Compound & Symmetry & System & Theory & Remark & Result \\
\hline
ErZrN2 & R-3m & - & r²SCAN & - & volume 12.8 A^3/atom \\
NiGa$_{7}$Si$_{8}$O$_{28}$(01$\bar{1}$) slab & P1 & - & r²SCAN & - & specific surface energy 1.31 J/m^2 \\
sodium molybdenum nitride Na$_{3}$Mo$_{2}$N$_{5}$ & I4$_{1}$ & - & r²SCAN & - & net spin moment 0.00 μB/atom \\
Cu8Si & Cmcm & - & r2SCAN+rVV10 & - & bulk modulus B 173 GPa \\
La8Ti8Sb7PO48 & P312 & - & HSEsol & - & calculated band gap 4.60 eV \\
Ni2TiIn & Fm-3m & (111) surface, no spin & GGA-PBEsol & - & specific surface energy 2.06 J/m^2 \\
Sc5SiTe4 & R-3m & - & GGA-PBEsol & - & shear modulus 41 GPa; elastic modulus 104 GPa \\
titanium cadmium oxide Ti$_{3}$Cd$_{3}$O & Fd$\bar{3}$m & (311) surface & GGA-PBEsol & - & specific surface energy 1.08 J/m^2 \\
Hf-Pd-Ag compound Hf$_{4}$PdAg & P4/mmm & - & GGA-PBEsol & - & crystal density 13.26 g/cm^3; energy above the lowest-energy combination of other phases 1 meV/atom; density of states at the Fermi energy 0.55 per eV per atom \\
silver zinc indium selenide AgZnInSe$_{3}$ & Cm & Mg in an interstitial position (Mg$_{\mathrm{i}}$) & a hydrogen-like model (on r2SCAN+rVV10's band mass) & a hydrogen-like estimate & donor level below the CBM 0.01 eV; deepest defect energy level (above the VBM or below the CBM, whichever is closer) 0.06 eV \\
ZrMn2 & P63/mmc & - & r²SCAN & - & crystal density 6.69 g/cm^3; energy above the lowest-energy combination of other phases -69 meV/atom; E$_{coh}$ 4.21 eV atom⁻¹; density of states at the Fermi energy 0.49 per eV per atom \\
silver zinc indium sulfide AgZn$_{2}$InS$_{4}$ & I$\bar{4}$2m & - & a hybrid's calculation of manganese's light (HSE06 ΔSCF on r2SCAN+U's structure, scaled to measurement) & - & emission energy E$_{em}$ of Mn²⁺ 2.047 eV \\